compound & space group & theory & remark & result & experiment \\
\hline
Zr$_2$P & Cmmm, orthorhombic & optB88-vdW//rev-vdW-DF2 & not checked against measurements & formation energy (from solid Zr and black phosphorus) -1.11 eV/atom & - \\
trinickel silicide & Pm-3m, cubic & PBEsol on rescaled r²SCAN geometries & - & formation energy -0.53 eV/atom & formation enthalpy -149 kJ/mol (298 K) \\
L12 scandium trialuminide & Pm-3m, cubic & r²SCAN+rVV10//rev-vdW-DF2 in VASP & counts from a magnetic state of an element, which rev-vdW-DF2 finds nonmagnetic & formation energy -0.49 eV/atom & formation enthalpy -174 kJ/mol (L12 ordered cubic, 300 K) \\
Al$_3$Ru$_2$ & I4/mmm, tetragonal & RPBE//rev-vdW-DF2 & - & formation energy -0.67 eV/atom & - \\
Ti$_2$P & P-62m, hexagonal & optB88-vdW//rev-vdW-DF2 & not checked against measurements & formation energy (from solid Ti and black phosphorus) -1.07 eV/atom & - \\
vanadium tetrachloride & P2$_1$/c, monoclinic & RPBE//rev-vdW-DF2 & not checked against measurements; open d shells are described poorly without a U & formation energy -1.15 eV/atom & - \\
Ta6Zn7 & R-3m & r²SCAN+rVV10//rev-vdW-DF2 & not checked against measurements & formation energy -0.16 eV/atom & - \\
rock-salt hafnium monocarbide & - & r²SCAN+rVV10//rev-vdW-DF2 & not checked against measurements & formation energy -1.12 eV/atom & formation enthalpy -218.8 kJ/mol (cubic, 298 K) \\
Ni2Si & Pnma & rev-vdW-DF2 in VASP & - & formation energy -0.54 eV/atom & formation enthalpy -34.1 kcal/mol, or -0.493 eV/atom (orthorhombic, 298 K) \\
tetragonal pentatantalum trisilicide & - & rev-vdW-DF2 & - & formation energy -0.58 eV/atom & formation enthalpy -335 kJ/mol (298 K) \\
Hf$_3$P$_2$ & Pnma, orthorhombic & optB88-vdW//rev-vdW-DF2 & not checked against measurements & formation energy (from solid Hf and black phosphorus) -1.15 eV/atom & - \\
MnP-type platinum silicide & - & r²SCAN+rVV10//rev-vdW-DF2 & - & formation energy -0.68 eV/atom & formation enthalpy -120 kJ/mol (298.15 K) \\
hexagonal tantalum disilicide & - & rev-vdW-DF2 in VASP & - & formation energy -0.46 eV/atom & formation enthalpy -119.2 kJ/mol (hexagonal) \\
Nb2C & Pnma & rev-vdW-DF2 & not checked against measurements & formation energy -0.55 eV/atom & Nb2C (cph metal sublattice): formation enthalpy -195 kJ/mol (298 K) \\
Nb$_5$N$_6$ & P6$_3$/mcm, hexagonal & optB88-vdW//rev-vdW-DF2 & not checked against measurements & formation energy -1.28 eV/atom & - \\
diniobium nitride & P-31m, trigonal & PBEsol on r²SCAN geometries & - & formation energy -1.07 eV/atom & formation enthalpy -255.6 kJ/mol, or -0.8832 eV/atom (298.15 K, combustion bomb calorimetry) \\
AlCl3 & C2/m & rev-vdW-DF2 & not checked against measurements & formation energy -1.71 eV/atom & formation enthalpy -704 kJ/mol (298 K) \\
Sc$_3$P$_2$ & Pnma, orthorhombic & optB88-vdW//rev-vdW-DF2 & not checked against measurements & formation energy (from solid Sc and black phosphorus) -1.37 eV/atom & - \\
beta-dimolybdenum nitride & - & r²SCAN+rVV10//rev-vdW-DF2 & not checked against measurements; has imaginary modes & formation energy -0.37 eV/atom & formation enthalpy -69.61 kJ/mol (powder, 298 K, combustion calorimetry) \\
Hf$_7$P$_4$ & C2/m, monoclinic & optB88-vdW//rev-vdW-DF2 & not checked against measurements & formation energy (from solid Hf and black phosphorus) -1.06 eV/atom & - \\
tungsten disilicide & I4/mmm, tetragonal & DFT (r2SCAN) & - & formation energy -0.30 eV/atom & formation enthalpy -22.168 kcal/mol (298 K) \\
alpha-Ta2C & P-3m1 & optB88-vdW//rev-vdW-DF2 & not checked against measurements & formation energy -0.62 eV/atom & formation enthalpy -197.5 kJ/mol (298 K) \\
hexagonal zirconium monophosphide & P6$_3$/mmc, hexagonal & RPBE//rev-vdW-DF2 & not checked against measurements & formation energy (from solid Zr and black phosphorus) -1.41 eV/atom & - \\
dimolybdenum carbide & Pbcn, orthorhombic & DFT (r2SCAN) & - & formation energy (against diamond) -0.17 eV/atom & - \\